DFT results

Cd3ZnS2Te2 (P3m1), (11-20) surface, 4.3 Å film; PBEsol+D3(BJ); calculated smallest valence-to-conduction band gap at the same k-point 2.566 eV
YO₂(010) (C2/m, no. 12), t_film = 3.7 Å; HISS; calculated smallest valence-to-conduction band gap at the same k-point 4.919 eV
ordered In₀.₆Al₀.₄As₀.₂Sb₀.₈(100) (C2, no. 5), t_film = 14.9 Å; DFT-LDA; calculated smallest valence-to-conduction band gap at the same k-point 0.772 eV
NaPSe₃ (C2/m, no. 12); revTPSS; calculated smallest valence-to-conduction band gap at the same k-point 1.691 eV
ordered Mg₀.₄Cd₀.₆Te(100) (Imm2, no. 44), t_film = 4.6 Å; HSE06 hybrid DFT; calculated smallest valence-to-conduction band gap at the same k-point 3.106 eV [measured: Mg0.4Cd0.6Te (alloy, F-43m): band gap = 2.35 eV (film, 5 K)]
NaCuC₂ (P4/mmm, no. 123); HISS; calculated smallest valence-to-conduction band gap at the same k-point 2.623 eV; directional harmonic mean hole mass ⟨1/mh*⟩⁻¹ 1.507 m0
Pb₃Sn₂SeTe₄(100) (Imm2, no. 44), t_film = 8.9 Å; TM; calculated smallest valence-to-conduction band gap at the same k-point 0.605 eV
BaCdOS(11-20) (P6₃mc, no. 186), t_film = 6.3 Å; HISS; calculated smallest valence-to-conduction band gap at the same k-point 3.582 eV
InGaS2 (P21/m), (010) surface, 5.5 Å film; GW (G0W0 from PBEsol); calculated smallest valence-to-conduction band gap at the same k-point 3.526 eV
ordered Ga₀.₄Al₀.₆As(010) (Cm, no. 8), t_film = 6.0 Å; HSE06 hybrid DFT; calculated smallest valence-to-conduction band gap at the same k-point 1.317 eV
ordered Sc₀.₂₅In₀.₅Ga₀.₂₅N(010) (Cm, no. 8), t_film = 6.4 Å; DFT (PBEsol) (remark: doubtful: the gap is so narrow that the bands may be crossed or inverted); calculated smallest valence-to-conduction band gap at the same k-point 0.131 eV
Sr₄SbTe₂Cl(100) (I4/mmm, no. 139), t_film = 6.5 Å; HSE06 hybrid DFT; calculated smallest valence-to-conduction band gap at the same k-point 2.126 eV
MgZn2S2Te (Imm2); HISS; calculated smallest valence-to-conduction band gap at the same k-point 2.645 eV
BSe (R-3m), sheet, 4 layers; HSE06+D3(BJ); calculated smallest valence-to-conduction band gap at the same k-point 3.756 eV
GaSF (Pnnm, no. 58), two-dimensional (2D) nanosheet, 4L; HISS; calculated smallest valence-to-conduction band gap at the same k-point 5.393 eV
RhPoBr (C2/m, no. 12); DFT-LDA; calculated smallest valence-to-conduction band gap at the same k-point 0.444 eV
Pt₃PdS₈ (R-3m, no. 166), two-dimensional (2D) nanosheet, 1L; HSE06+D3; calculated smallest valence-to-conduction band gap at the same k-point 2.223 eV
CdHgAsBr (Pmma, no. 51); HSE06+D3; calculated smallest valence-to-conduction band gap at the same k-point 1.891 eV
CdSn₂O₂Br₂ (C2/m, no. 12), two-dimensional (2D) nanosheet, 1L; HSE06 hybrid DFT; calculated smallest valence-to-conduction band gap at the same k-point 3.381 eV
LaLu2AlO6 (Pmn21), (010) surface, 11.1 Å film; HSE06 hybrid DFT; calculated smallest valence-to-conduction band gap at the same k-point 4.204 eV
Cu2CdSiS4 (I-42m), (100) surface, 13.5 Å film; HISS; calculated smallest valence-to-conduction band gap at the same k-point 2.499 eV [measured: bulk Cu2CdSiS4 (orthorhombic, Pmn21): band gap = 2.45 eV]
Ca2PbSnO6 (P21/c), (010) surface, 5.8 Å film; DFT (PBEsol); calculated smallest valence-to-conduction band gap at the same k-point 1.261 eV
Na₅HCl₄(100) (I4/mmm, no. 139), t_film = 7.8 Å; HISS; calculated smallest valence-to-conduction band gap at the same k-point 5.278 eV
LuAgTe₂(101) (P-42₁m, no. 113), t_film = 7.7 Å; HSEsol; calculated smallest valence-to-conduction band gap at the same k-point 2.135 eV